Calculated properties

Within rev-vdW-DF2, AlCl3 (C2/m) is found to have an enthalpy of formation of -1.7 eV/atom. Experiment gives it a formation enthalpy of -704.2 kJ/mol (298.15 K).

Within revPBE, Mo2N (I4_1/amd, tetragonal) is found to have an a-axis lattice constant of 4.266 Å and a unit-cell edge length c of 8.061 Å. Experimentally, Mo2N (I41/amd) has a = 4.21, c = 8.06 Å (tetragonal).

spinel Co3O4 was studied in vdW-DF2, where its C33 equals 266 GPa, its C44 equals 94.4 GPa and its C66 equals 94.4 GPa.

Within DFT-PBE, Hf3Ge2 (P4/mbm, tetragonal) is found to have an a-axis lattice constant of 7.165 Å and a unit-cell edge length c of 3.705 Å. Experiment gives it a = 7.06, c = 3.72 Å (U3Si2 type).

LiH (Fm-3m, cubic) was studied in rev-vdW-DF2, where its average volume per atom equals 8 Å³/atom. Measurements on it find a volume of 8.16 Å³/atom (diffraction).

Within DFT (LDA), red bronze KMo3O9 is found to have an a-axis lattice constant of 13.888 Å, a unit-cell parameter b of 7.622 Å, a unit-cell edge length c of 6.281 Å and a crystallographic angle β of 92.33 deg.

Within AM05, vacancy-ordered double perovskite Rb2TeBr6 (Fm-3m) is found to have an average volume per atom of 37 Å³/atom.

Within DFT-PBE, orthorhombic Sb2Se3 (Pnma) (remark: without LO-TO splitting) is found to have a highest-frequency Γ mode without LO–TO splitting of 220 cm^-1. As measured, it has a highest zone-centre phonon of 213 cm⁻¹ (at 300 K, by Raman spectroscopy, on a single crystal).

cubic ZnS was studied in PBEsol, at 300 K with vibrations, on the crystal relaxed again in that, where its average volume per atom equals 19 Å³/atom. In experiments on it, the volume is 19.78 Å³/atom (diffraction).

Ba(IO3)2·H2O (C2/c) was studied in optB86b-vdW, where its average volume per atom equals 15 Å³/atom. Experimentally, Ba(IO3)2·H2O (C2/c) has a volume of 14.91 Å³/atom (diffraction).

kagome Fe3Sn2 was studied in RPBE, where its average volume per atom equals 17 Å³/atom.

fcc Pb was studied in B3LYP, where its average volume per atom equals 33 Å³/atom. Measurements on it find a volume of 30.32 Å³/atom (diffraction).